Computed values

Formula	Space group	System	measured	Functional	Calculated energy gap [eV]
tetragonal Mo1 Te8 Zr1	P422, tetragonal	-	-	HSE	0.00
tetragonal ScTaO4 (scandium orthotantalate)	P-4m2, tetragonal	-	-	HSE	4.07
tetragonal HfGeO4 (hafnium germanate)	I-4m2, tetragonal	under 6 GPa	-	GW (G0W0 from PBE)	5.09
monoclinic Mg2 O6 V1 Y1	Cc, monoclinic	-	Mg2 O6 V1 Y1 (double perovskite): optical gap = 2.9 eV	PBEsol0	4.30
orthorhombic Ge2 Ni1 Zn1 Zr2	Immm, orthorhombic	(010) biaxial strain, ε = -0.8%	-	GGA-PBEsol	0.00
orthorhombic Cd1 Sb4 Sn2 Zn1	Fmm2, orthorhombic	-	-	LDA	0.00
orthorhombic B1 C3 V6	Amm2, orthorhombic	lattice parameters set to Nb6BC3 values	-	r2SCAN+SOC	0.00
orthorhombic Bi1 Cl1 O2 Sr1	Cmcm, orthorhombic	-	band gap = 3.5 eV (powder)	LDA	3.35
Sc4InN5	Immm	-	-	HSE03	1.48
hexagonal Al1 V1	P-6m2, hexagonal	(0001) biaxial strain, ε = -0.75%	-	GGA-PBEsol	0.00
hexagonal N2 Nb1 Ta1	P-6, hexagonal	(0001) biaxial strain, ε = +1.5%	-	GGA-PBEsol	0.00
baddeleyite-type hafnium(IV) oxide	-	(100) biaxial strain, ε = -1%	unstrained HfO2 (monoclinic, P21/c): band gap = 5.8 eV	PBE0	6.28
Sr2HfSnO6	Fm-3m	-	-	HSE	5.81
GeSiO4	Cmmm	-2% biaxial strain in the (100) plane	-	GW (G0W0 from PBE)	6.22
breithauptite (nickel monoantimonide)	P63/mmc, hexagonal	(0001) biaxial strain, ε = -2%	-	r²SCAN	0.00
trigonal Se8 Sn3 Zr1	P-3m1, trigonal	(0001) biaxial strain, ε = +1.5%	-	r²SCAN	0.50
orthorhombic B2 N1 Sb1	Amm2, orthorhombic	lattice parameters set to B2NAs values	-	rVV10	0.00
IrPtSi2	Pmn21	-2.25% uniaxial strain along [010], other dimensions held	-	r²SCAN	0.00
Ga2AlAs3	P3m1	-2.25% biaxial strain in the (0001) plane	-	PBE0@PBE	2.36
monoclinic Ge1 O6 Si2	C2, monoclinic	(010) biaxial strain, ε = +1.5%	-	GW (G0W0 from PBE)	7.37
InAlSb2	P-4m2	+2% biaxial strain in the (110) plane	-	GW (G0W0 from PBE)	0.82
rhombohedral Al2 Ga1 In1 O6	R3, rhombohedral	-	-	HSE06@PBE	4.65
rhombohedral Al2 In1 N5 Sc2	R-3m, rhombohedral	(0001) biaxial strain, ε = +1.5%	-	GGA-PBEsol	0.82
tetragonal perovskite lead(II) titanate	-	(001) biaxial strain, ε = +0.8%	-	GW (G0W0 from PBE)	3.19
orthorhombic O6 Sn1 Sr2 Ti1	Pmm2, orthorhombic	-	-	r²SCAN	2.61
rhombohedral Pt1 Rh1	R-3m, rhombohedral	+1.6% biaxial (0001) strain at constant perpendicular cell length	-	GGA-PBEsol	0.00
orthorhombic Br1 Cs1 Ge1 I2	Pmmm, orthorhombic	(001) biaxial strain, ε = -0.8%	-	GGA-PBE	1.40
orthorhombic Ca2CuO3 (dicalcium cuprate)	Immm, orthorhombic	-	band gap = 1.7 eV (electron spectroscopy)	AM05	0.00
TlSbO2	P4mm	-1.5% biaxial strain in the (001) plane	-	r2SCAN+D3(BJ)	1.24
15R-carborundum	-	uniaxial [0001] strain of +1%, laterally clamped	unstrained SiC (15R, R3m): band gap = 3.0 eV (indirect)	GGA-PBEsol	1.80
wurtzite cadmium(II) selenide	P63mc, hexagonal	-	band gap = 1.74 eV (α, 298 K)	HSE	1.48
tetragonal Gd1 Ge2 Ru2	I4/mmm, tetragonal	-	-	LDA	0.00